{"compound": "AgAuN4Te2", "space_group": "P-1", "system": "+0.75% strain applied along the [010] axis", "method": "r2SCAN+D3(BJ)-ATM+SOC", "volume per atom [Å^3/atom]": 26.7}
{"compound": "PbLu2O4", "space_group": "Cmcm", "method": "DFT-PBEsol", "volume per atom [Å^3/atom]": 14.3}
{"compound": "MgIn2Se4", "space_group": "I422", "method": "r2SCAN+D3(BJ)", "volume per atom [Å^3/atom]": 25.8}
{"compound": "CuSnSb", "space_group": "Pmn21", "method": "r2SCAN+rVV10", "volume per atom [Å^3/atom]": 22.4}
{"compound": "AgIn4AlSe8", "space_group": "P-42m", "method": "optPBE-vdW", "volume per atom [Å^3/atom]": 29.3}
{"compound": "Ta2Se", "space_group": "P4/nmm", "method": "HSE12s+SOC", "volume per atom [Å^3/atom]": 19.5, "measured": "volume = 18.67 Å³/atom (diffraction)"}
{"compound": "MoRh", "space_group": "P4/mmm", "method": "optPBE-vdW", "volume per atom [Å^3/atom]": 14.9}
{"compound": "tetragonal SrTiO3", "space_group": "I4/mcm", "method": "rigid-ion Morse (force field)", "remark": "doubtful", "volume per atom [Å^3/atom]": 12.1, "measured": "volume = 11.84 Å³/atom (diffraction)"}
{"compound": "Re2CoSn3", "space_group": "Cmmm", "method": "DFT (r2SCAN)", "volume per atom [Å^3/atom]": 19.2}
{"compound": "orthorhombic PtSi", "space_group": "Pnma", "system": "+2% uniaxial strain along [001]", "method": "hybrid DFT (HSE06)", "volume per atom [Å^3/atom]": 15.0, "measured": "unstrained PtSi (Pnma): volume = 14.95 Å³/atom (diffraction)"}
{"compound": "YAuCuIn", "space_group": "Imm2", "method": "SOGGA", "volume per atom [Å^3/atom]": 18.8}
{"compound": "CaZr2Ir2", "space_group": "I4/mmm", "system": "+1.5% biaxial strain in the (001) plane", "method": "hybrid DFT (HSE06)", "volume per atom [Å^3/atom]": 22.6}
{"compound": "ordered InP0.25As0.75", "space_group": "C2/m", "method": "PET-OMat-S (machine-learned potential)", "volume per atom [Å^3/atom]": 23.1}
{"compound": "Nb10SnPb", "space_group": "C2/m", "system": "-1.5% strain applied along the [100] axis", "method": "DFT (r2SCAN)", "volume per atom [Å^3/atom]": 18.6}
{"compound": "Ti5Ru", "space_group": "Cmmm", "system": "+1% strain applied along the [100] axis", "method": "CHGNet 0.3.0 (machine-learned potential)", "remark": "doubtful: it relaxed to a cell whose proportions differ from the given one's by over 8%", "volume per atom [Å^3/atom]": 16.5}
{"compound": "W2N", "space_group": "Pmmn", "method": "PET-OMat-S (machine-learned potential)", "volume per atom [Å^3/atom]": 12.2}
{"compound": "GaSbO4", "space_group": "F-43m", "method": "TM", "volume per atom [Å^3/atom]": 25.3}
{"compound": "Ga3AlPAs3", "space_group": "P3m1", "method": "mBEEF", "volume per atom [Å^3/atom]": 22.4}
{"compound": "PtPdTe4", "space_group": "P21/c", "method": "r2SCAN+rVV10", "volume per atom [Å^3/atom]": 24.2}
{"compound": "Cd5OS4", "space_group": "I-4m2", "method": "DFT (LDA)", "volume per atom [Å^3/atom]": 22.1}
{"compound": "Li2LaYSe4", "space_group": "P2/m", "method": "WC", "volume per atom [Å^3/atom]": 23.7}
{"compound": "Cd3Zn3S2Se4", "space_group": "P3m1", "system": "-1.6% strain applied along the [1-100] axis", "method": "Stillinger-Weber (force field)", "volume per atom [Å^3/atom]": 24.0}
{"compound": "1T-TaS2", "space_group": "P-3m1", "system": "+1.2% strain applied along the [11-20] axis", "method": "optB88-vdW", "volume per atom [Å^3/atom]": 19.8, "measured": "unstrained TaS2 (Fmm2): volume = 35.06 Å³/atom (diffraction)"}
{"compound": "ordered Sn0.25Ge0.125Si0.625", "space_group": "P-42m", "system": "+4.5% strain applied along the [110] axis", "method": "DFT-PBEsol", "volume per atom [Å^3/atom]": 24.1}